Computed values

HSE06 predicts that hexagonal lanthanum oxysulfide has an atomic volume of 19.6 Å³/atom. Experiment gives La2O2S (P-3m1) a volume of 19.70 Å³/atom (diffraction). SCAN gives B4C (boron carbide) in Cm, #8 an atomic volume of 7.2 Å³/atom. PBE predicts that LiNiPO4 (lithium nickel phosphate) in Pnma, #62 has an atomic volume of 10.1 Å³/atom. Experiment gives it a volume of 9.81 Å³/atom (diffraction). r²SCAN-L gives AlB2-type MgB2 in P6/mmm an atomic volume of 9.4 Å³/atom. Measurements on MgB2 (P6/mmm) find a volume of 9.68 Å³/atom (diffraction). vdW-DF3-opt2 gives InCl3 (indium(III) chloride) in C2/m, #12 an atomic volume of 26.3 Å³/atom. PBE+D3 predicts that SbTeI (antimony telluroiodide) in C2/m, #12 has an atomic volume of 34.3 Å³/atom. In the lab, SbTeI (C2/m) shows a volume of 34.63 Å³/atom (diffraction). PBE0 gives NaB3O5 (sodium triborate) in P21/c, #14 an atomic volume of 11.3 Å³/atom. Experiment gives it a volume of 11.12 Å³/atom (diffraction). MS2 predicts that CdI2-type vanadium dichloride in P-3m1, #164 has an atomic volume of 23.2 Å³/atom. AM05 predicts that demicheleite-(I) (bismuth sulfide iodide) (remark: it relaxed far from the starting structure) has an atomic volume of 33.3 Å³/atom. Experiment gives it a volume of 29.62 Å³/atom (diffraction). r²SCAN predicts that C14 Laves phase Fe2Nb in P63/mmc, #194 has an atomic volume of 13.7 Å³/atom. revPBE gives tetragonal spinel LiZnNbO4 in P4322 an atomic volume of 11.7 Å³/atom. In the lab, LiZnNbO4 (P4322) shows a volume of 11.09 Å³/atom (diffraction). optB86b-vdW gives WOCl4 (tungsten(VI) oxytetrachloride) in I4, #79 an atomic volume of 23.2 Å³/atom. As measured, it has a volume of 23.94 Å³/atom (diffraction). HSEsol gives ordered In0.5Al0.5P in I-42d, #122 an atomic volume of 22.4 Å³/atom. r²SCAN gives CsLiSO4 (lithium cesium sulfate) in Pnma, #62 an atomic volume of 16.1 Å³/atom. When it is measured, the volume is 16.19 Å³/atom (diffraction). PBE+D3 gives baryte (barium sulfate) an atomic volume of 14.6 Å³/atom. Measurements on it find a volume of 14.46 Å³/atom (diffraction). optB86b-vdW gives ScCo2 in Fd-3m an atomic volume of 13.2 Å³/atom. Experiment gives it a volume of 13.63 Å³/atom (diffraction). r²SCAN0 gives Ga3Sc5 in P63/mcm, #193 an atomic volume of 21.1 Å³/atom. r²SCAN0 predicts that half-Heusler NiMnSb in F-43m, #216 has an atomic volume of 17.3 Å³/atom. When it is measured, the volume is 17.16 Å³/atom (diffraction). optB86b-vdW gives inverse spinel iron orthotitanate in Imma, #74 an atomic volume of 10.6 Å³/atom. When Fe2TiO4 (Fd-3m) is measured, the volume is 11.14 Å³/atom (diffraction). r²SCAN+D4 predicts that marcasite-type osmium diphosphide has an atomic volume of 14.7 Å³/atom. Measurements on it find a volume of 14.45 Å³/atom (120 K, diffraction). PBEsol gives SbO2 in Pna21 an atomic volume of 13.1 Å³/atom. Experimentally, it has a volume of 12.81 Å³/atom (diffraction). vdW-DF3-opt2 gives tetragonal Ru2Ge3 an atomic volume of 15.4 Å³/atom. Experiment gives Ru2Ge3 (P-4c2) a volume of 14.76 Å³/atom (diffraction). RPBE predicts that LaSbS2Br2 in P21/c, #14 (remark: it relaxed far from the starting structure) has an atomic volume of 37.5 Å³/atom. Experimentally, it has a volume of 28.48 Å³/atom (diffraction). B3LYP gives Rb3Ta2AsS11 in Cc an atomic volume of 30.3 Å³/atom. Experiment gives it a volume of 25.67 Å³/atom (100 K, diffraction).